DFT results

Ga<sub>7</sub>Au (Fm-3m, No. 225)
functional: hybrid DFT (HSE06)
computed E<sub>gap</sub>: 0.0 eV

Al<sub>2</sub>GaN<sub>3</sub> (Immm, No. 71), (010) biaxial strain, ε = -0.75%
functional: PBEsol+D3
computed E<sub>gap</sub>: 2.7 eV
measured: Al2GaN3 (alloy, P63mc): band gap = 4.87 eV (film, optical transmittance and reflectance)

In<sub>2</sub>AlMgSr<sub>2</sub> (Cm, No. 8), +2.25% [010] uniaxial strain, lateral dimensions fixed
functional: DFT (r2SCAN)
remark: without LO-TO splitting
highest phonon wavenumber at q = 0 (without LO–TO splitting): 226 cm⁻¹

chalcostibite CuSbS<sub>2</sub> (Pnma, No. 62), +3% [100] uniaxial strain, lateral dimensions fixed
functional: DFT (r2SCAN)
strain energy E<sub>s</sub>: 6.185 meV per atom
longitudinal stress in uniaxial tension (+) or compression (−): 3.056 GPa

HfAl<sub>2</sub>ZnN<sub>4</sub> (I-42m, No. 121)
functional: DFT (PBEsol)
E<sub>form</sub>: -1.2 eV per atom

Hg<sub>3</sub>MgSeTe<sub>3</sub> (R3m, No. 160), (0001) biaxial strain, ε = +0.8%
functional: HISS
atomic volume: 33 Å³/atom

SbAs5P6 (P31m)
functional: HSE06+D3(BJ)
remark: doubtful: it relaxed to a cell whose proportions differ from the given one's by over 8%
E<sub>form</sub>: 0.1 eV per atom

W2Nb2Si7Ge (I4mm)
functional: MS-PBEl
atomic volume: 14 Å³/atom